First-principles data

- kappa-Al2O3: HSE06 hybrid DFT theoretical least direct gap 7.00 eV [measured: Al2O3 (R-3c): band gap 9.6 eV (XPS valence edge plus core-level electron energy loss onset)]
- K3Na3Sc2In4O12 (P-3m1): HSE06 hybrid DFT theoretical least direct gap 3.84 eV
- BeO4W (#88): r²SCAN+U theoretical least direct gap 2.77 eV, theoretical band gap with spin-orbit coupling 2.52 eV
- ZnIn6As4Se4 (F-43m): r²SCAN+rVV10 theoretical least direct gap 0.65 eV
- Gd4Sc4W3MoO24 (P1): HSE06 hybrid DFT theoretical least direct gap 4.26 eV
- BaO5Pb4 (#85): HSEsol theoretical least direct gap 2.75 eV, theoretical band gap with spin-orbit coupling 2.70 eV, density 8.13 g/cm³, energy above competing phases 54 meV/atom
- As2Cd (#98): HSE06 hybrid DFT theoretical least direct gap 1.49 eV
- BiKMg2Se (#10): HSE06 hybrid DFT theoretical least direct gap 1.24 eV
- TeSe (P1): HSE06 hybrid DFT theoretical least direct gap 1.09 eV, theoretical band gap with spin-orbit coupling 0.86 eV [measured: Se0.5Te0.5 (alloy, P3121): optical gap 0.75 eV (approximate, nominal composition, optical absorption)]
- Be4O7Te (#186): HSEsol theoretical least direct gap 4.88 eV, theoretical band gap with spin-orbit coupling 4.89 eV, density 4.29 g/cm³, energy above competing phases -68 meV/atom [measured: Be4O7Te (cubic, F-43m): density 4.2 g/cm³ (powder, measured density)]
- As4K4Li2NiW (#23): HSE06 hybrid DFT theoretical least direct gap 1.26 eV
- BF7S (#143): HSE06 hybrid DFT theoretical least direct gap 7.90 eV
- MgS2Zn (#160): HSE06 hybrid DFT theoretical least direct gap 3.58 eV, density 2.99 g/cm³, energy above competing phases 24 meV/atom
- Rb2Te5 (#19): HSE06 hybrid DFT theoretical least direct gap 1.09 eV
- Ga4Te11Zn9 (#8): r2SCAN meta-GGA theoretical least direct gap 0.46 eV, theoretical band gap with spin-orbit coupling 0.45 eV
- Al4As2S3 (#1): HSE06 hybrid DFT theoretical least direct gap 3.09 eV
- Al4O12Ti3 (#12): HSE06 hybrid DFT theoretical least direct gap 4.21 eV, density 3.78 g/cm³, energy above competing phases 22 meV/atom
- As3I5In2Zn4 (#25): HSE06 hybrid DFT theoretical least direct gap 1.20 eV
- InRbTe2 (#140): HSE06 hybrid DFT theoretical least direct gap 2.17 eV
- BeGa2O4 (#148): HSE06 hybrid DFT theoretical least direct gap 4.96 eV
- As2Se5 (#40): HSE06 hybrid DFT theoretical least direct gap 1.78 eV
- As4Si11 (#216): r²SCANh theoretical least direct gap 1.29 eV, density 3.23 g/cm³, energy above competing phases 42 meV/atom
- Be3SiAs2Te2 (P-4m2): HSE06 hybrid DFT theoretical least direct gap 1.23 eV
- As4Ga2SnZn (#82): HSE06 hybrid DFT theoretical least direct gap 0.85 eV, density 5.36 g/cm³, energy above competing phases 4 meV/atom